Computed values

## Nb3Rh (Pm-3n)
OFR2 results
average DOS within approximately ±0.4 eV of the Fermi level: 0.888 states/eV per atom

## CaIn2TiO6 (R3), neutral calcium self-interstitial, supercell size: 40 atoms
r²SCAN+D3(BJ) results
total spin magnetic moment of the cell: 1.926 μB
maximum site-projected spin moment: 0.670 μB

## Y2Au4Zn5 (Fmmm), neutral gold on the zinc site (site 3 of 3), supercell size: 33 atoms
r²SCAN results
average DOS within approximately ±0.4 eV of the Fermi level: 0.353 states/eV per atom

## Hf2Ti3CN4 (I4mm), (110) facet, film thickness 6.5 Å
HSEsol results
average DOS within approximately ±0.2 eV of the Fermi level: 0.271 states/eV per atom

## ordered Ga0.75Al0.25P0.75Sb0.25 (Pmm2), neutral gallium vacancy (site 1 of 3), supercell size: 32 atoms
r²SCAN results
remark: doubtful
calculated maximum bandgap in the neighbourhood of the Fermi energy: 0.385 eV

## NaLiCuF6 (P312)
LDA results
magnetization M: 0.11 μB/atom

## Mg2AgAuO4 (Cmmm)
r²SCAN results
bulk modulus B_0: 145 GPa

## BaGa (P63/mmc)
PBEsol results
remark: doubtful
average v_F: 3.694 10⁵ m/s

## Co4Ni (C2/m), (100) facet, film thickness 10.6 Å
PBEsol results
surface energy σ: 2.83 J/m^2

## Ba2Pt5Ga4 (Fmmm), neutral barium vacancy, supercell size: 33 atoms
r²SCAN results
average outward displacement of the defect's nearest neighbors: -0.047 Å
maximum host-atom displacement: 0.409 Å

## Ta3Ir (Pm-3n), hafnium-on-tantalum substitution, on 1 of 24 sublattice sites
r²SCAN results
average DOS within approximately ±0.4 eV of the Fermi level: 0.469 states/eV per atom

## Rb2RuI6 (Fm-3m)
r²SCAN+rVV10 results
remark: doubtful: it includes the strain energy of another functional's geometry
heat of formation: -1.09 eV atom⁻¹

## AgCd2GaSe4 (Cm), (010) surface, 10.4 Å film
r²SCAN+D4 results
calculated minimum direct energy gap: 1.333 eV
measured: bulk AgCd2GaSe4 (Pmn21): band gap = 1.7 eV (293 K, optical absorption edge)

## Sc3PdSn2 (P4/mmm)
PBEsol+DMFT results
calculated E_gap: 0.00 eV

## ScNi4Au (F-43m)
HSE06 results
average DOS within approximately ±0.4 eV of the Fermi level: 0.515 states/eV per atom

## Ta3S2 (I4/mmm), neutral interstitial carbon atom, supercell size: 25 atoms
rVV10 results
average DOS within approximately ±0.4 eV of the Fermi level: 0.488 states/eV per atom

## Cd2GeSe4 (I-42m), (101) surface, 21.0 Å film
PBEsol results
calculated minimum direct energy gap: 1.493 eV

## Cu2CdSiS4 (Pmn21), Cr substituting for Cd, 1 in 4
HSE06 results
unit-cell edge length a: 7.668 Å
b: 6.435 Å
unit-cell parameter c: 6.259 Å
mean distance between the dopant and its 4 nearest neighbours: 2.448 Å
relative change in mean atomic volume: -0.954 %

## Hf3N4 (C2/m), (001) facet, film thickness 5.4 Å
HSEsol results
remark: doubtful: it includes the strain energy of another functional's geometry
surface energy σ: 1.57 J/m^2

## Cu7Al6 (R-3m), palladium-on-copper substitution (12-fold site), on 1 of 28 sublattice sites
PET-OMat-S (machine-learned potential) results
substitutional energy: -0.94 eV

## TlSbTeO6 (P312)
r²SCAN results
unit-cell edge length a: 5.260 Å
unit-cell parameter c: 6.279 Å

## HgZn2S3 (R3m), (11-20) surface, 7.8 Å film
WC results
remark: doubtful: it includes the strain energy of another functional's geometry
surface energy σ: 0.38 J/m^2

## Mg2Cd3HgS6 (Cm), As substituting for S (next to 3 Cd and 1 Mg), 1 in 18
HSE06 results
calculated maximum bandgap in the neighbourhood of the Fermi energy: 0.990 eV
total spin magnetic moment of the cell: 1 μB
maximum site-projected spin moment: 0.286 μB

## MgZn3SSe3 (Cm), Au substituting for Mg, 1 in 4
rev-vdW-DF2 results
remark: doubtful
total spin magnetic moment of the cell: 0.329 μB
maximum site-projected spin moment: 0.077 μB

## AuSbS2 (P-1), neutral sulfur vacancy (2-fold site), supercell size: 32 atoms
HSE06 results
calculated maximum bandgap in the neighbourhood of the Fermi energy: 1.509 eV
calculated E_LUMO − E_HOMO: 1.509 eV

## CoPtCuAl5, (110)-cut slab, ca. 8 Å thick
PBEsol results
magnetization M: 0.00 μB/atom

## HfS2 (R-3m), sheet, 3 layers
r²SCAN+rVV10 results
average electron effective mass: 0.44 mₑ

## Hg2SnSiAs4 (I-4), (100) surface, 6.0 Å film
r²SCAN results
electron affinity: 3.97 eV

## Ba8Pt3Pd2 (C2/m), neutral palladium vacancy, vs. pure elements, 26 atoms/cell
PBEsol results
formation energy E_f: 0.49 eV

## GaAl2PAs2 (Immm)
r²SCAN+D3(BJ) results
remark: doubtful: it includes the strain energy of another functional's geometry
heat of formation: -0.22 eV atom⁻¹

## Cs2AgPbBr6 (I4/m)
vdW-DF3-opt1 results
heat of formation: -1.38 eV atom⁻¹

## In2SbBi (I-42d), (110) surface, 4.7 Å film
LDA results
electron affinity: 3.68 eV